- ThCr2Si2-type Zn₂BaP₂, (101) facet, 3.8 Å thick layer: revPBE electron affinity χ 3.19 eV
- SnO₂ (tin dioxide) (P3₁21), (0001) facet, 8.3 Å thick layer: hybrid DFT (HSE06) electron affinity χ 5.24 eV; vs measured: SnO2 (P42/mnm): electron affinity = 4.8 eV
- MgO (magnesium oxide), (110) slab, thickness: approx. 12 Å: HSE06@PBE electron affinity χ 2.27 eV
- zinc-blende GaP (F-43m), (110) surface, 7.8 Å film: HSE06@PBE electron affinity χ 3.86 eV; vs measured: electron affinity = 3.74 eV ((110) face, photoemission ionisation energy less the band gap)
- Bi₂YSbS₆ (Cm), freestanding sheet, 2-layer: vdW-DF-C09 (remark: doubtful) electron affinity χ 4.86 eV
- AgY₂KO₄ (C2/m), (010) facet, 8.6 Å thick layer: DFT-PBE electron affinity χ 1.79 eV
- Al₃GaPAs₃ (R3m), (112̄0) facet, 6.0 Å thick layer: DFT-PBE electron affinity χ 4.97 eV
- MoS₂ (molybdenum disulfide), neutral sulfur-site vacancy in a sheet, 36-atom simulation cell, biaxially strained in-plane by +1.5%: HSE06@PBE electron affinity χ 4.33 eV